Calculations on Mg₄PdAg₂ [R3̄m] with DFT-PBEsol yield a volume of 18.8 Å³ per atom.
With DFT-r2SCAN, we obtain for Ta₈Ru₃Zn [P4/mmm] (on the lattice of Zr8Ru3Zn) a density of states within about 0.4 eV of the Fermi level of 0.930 states/eV per atom, an elastic constant C11 of 118.5 GPa, an elastic constant C12 of 103.1 GPa, an elastic constant C13 of 40.16 GPa, an elastic constant C33 of -4.73 GPa and an elastic constant C44 of 41.14 GPa.
Calculations on NiCoSe3 [Cmc21] with DFT (LDA) yield a density of states within about 0.2 eV of the Fermi level of 0.743 states/eV per atom.
Calculations on MnAu₁₄Sn [P4/mmm] with DFT-PBEsol yield a volume of 17.2 Å³ per atom.
With DFT-PBEsol, we obtain for MoGaO₂ [R3̄m] a calculated band gap of 0.00 eV.
Calculations on C₁₀H₁₄N₄O₃ [P1̄] (at 2 GPa) with rVV10 yield a mean electron effective mass of 1.49 electron masses.
Calculations on wurtzite-derived Mg₂PN₃ with DFT-HSE06 yield a calculated smallest direct gap of 5.845 eV.
Calculations on CoIr₂Al₄ [C2/m] with RPA@PBEsol (remark: doubtful: it includes the strain energy of another functional's geometry) yield a formation energy of -0.38 eV per atom.
With DFT-PBEsol, we obtain for Nb8Sn3AuC4 [Imm2] a density of states within about 0.4 eV of the Fermi level of 0.498 states/eV per atom.
With BLYP, we obtain for WV₂C [Cmcm] (+2% uniaxial strain along [100]) a density of states within about 0.2 eV of the Fermi level of 0.500 states/eV per atom.
Calculations on AgAl5 [P-3m1] with PET-OMat-S (machine-learned potential) yield a shear modulus (Hill average) of 26.28 GPa, a Young's modulus (Hill average) of 70.72 GPa, an elastic constant C11 of 108.0 GPa, an elastic constant C12 of 56.52 GPa, an elastic constant C13 of 61.96 GPa and an elastic constant C33 of 110.5 GPa.
With DFT-PBEsol, we obtain for KIrSe₂ [P3̄m1] (remark: without LO-TO splitting) a highest zone-center phonon frequency of 221 cm⁻¹.
With PET-MAD-S 1.6 (machine-learned potential), we obtain for NbPt₂SSe₅ [P3m1] (remark: doubtful: it includes the strain energy of another functional's geometry) a formation energy of -0.61 eV per atom.
Calculations on Cr₄AgZnSe₈ [F4̄3m] with PET-OMat-S (machine-learned potential) yield a lowest optical phonon at the zone centre (negative if imaginary) of 79.73 cm⁻¹.
Calculations on CH₆BF₄N₃ [R3m] (at 4 GPa) with rVV10 yield a hole mass (harmonic mean over directions) of 2.731 m_e.
Measurements on SrTiO3 (Pm-3m) find a volume of 11.91 Å³/atom (diffraction). With PET-OMat-S (machine-learned potential), we obtain for SrTiO3 [R-3c] a volume of 12.2 Å³ per atom.
With DFT-HSE06, we obtain for CaCuO₂ [P4/mmm] (+5.4% shear strain between [001] and [100]) a density of states within about 0.2 eV of the Fermi level of 0.139 states/eV per atom, an energy relative to the unstrained cell of 3.848 meV/atom and a shear stress of 1.962 GPa.
With DFT-PBEsol, we obtain for AgCu₃Al₈ [C222] (remark: doubtful) a density of states within about 0.4 eV of the Fermi level of 0.321 states/eV per atom.
With GW (G0W0 from PBEsol), we obtain for SnSeTe [I2₁2₁2₁] a calculated band gap of 1.93 eV.
With DFT (LDA), we obtain for TiGa2 [Cmmm] a density of states within about 0.2 eV of the Fermi level of 0.409 states/eV per atom.
Calculations on Li₃SbO₄ (lithium orthoantimonate) [I4/mmm] with vdW-DF2 yield a mean electron effective mass of 0.53 electron masses.
Calculations on CoCu₂In₄ [R3̄m] with SevenNet-0 (machine-learned potential) (remark: without LO-TO splitting) yield a highest zone-center phonon frequency of 235 cm⁻¹.
With DFT-r2SCAN, we obtain for Hf₂TiN [Cmmm] a volume of 16.4 Å³ per atom.
Calculations on C4H20B4Cl2P2O6 [P-1] with r²SCAN+D3(BJ) yield a calculated smallest direct gap of 4.324 eV.
Calculations on Zr₂Se₃ [R3̄] with DFT-r2SCAN (remark: doubtful) yield a lattice constant c of 19.21 Å.
Calculations on ordered Hf₀.₂₅Ti₁.₇₅N₂O [Imm2] with DFT-HSE06 yield a density of 3.998 g/cm³, a mean distance to the nearest neighbour of 1.881 Å, a lattice constant a of 5.342 Å, a lattice constant b of 10.68 Å, a lattice constant c of 10.04 Å and a mean distance from the Ti site to its 5 nearest neighbours of 1.961 Å.
Calculations on C₁₄H₁₂CoN₂O₁₀ [P1̄] (at 2 GPa) with r²SCAN+rVV10 (remark: doubtful) yield a largest spin moment on one atom of 2.668 μB.
With DFT-PBEsol, we obtain for V2Pt3Zn [P4/mmm] (+1.6% biaxial strain in the (110) plane) a volume of 14.0 Å³ per atom.
With DFT-HSE06, we obtain for ScCuZnAl [F4̄3m] a lowest optical phonon at the zone centre (negative if imaginary) of 129.8 cm⁻¹.
With DFT (LDA), we obtain for NiCu [P3m1] (at 2 GPa) a net magnetic moment of 0.18 μB per atom.
With DFT-PBEsol, we obtain for SnPtS₄ [P4̄m2] an energy relative to the Imma order of -4.150 meV/atom and a hole mass (harmonic mean over directions) of 0.928 m_e.
Calculations on BaLaCuS₃ [Cmcm] with MACE-MPA-0 (machine-learned potential) yield a volume of 25.5 Å³ per atom.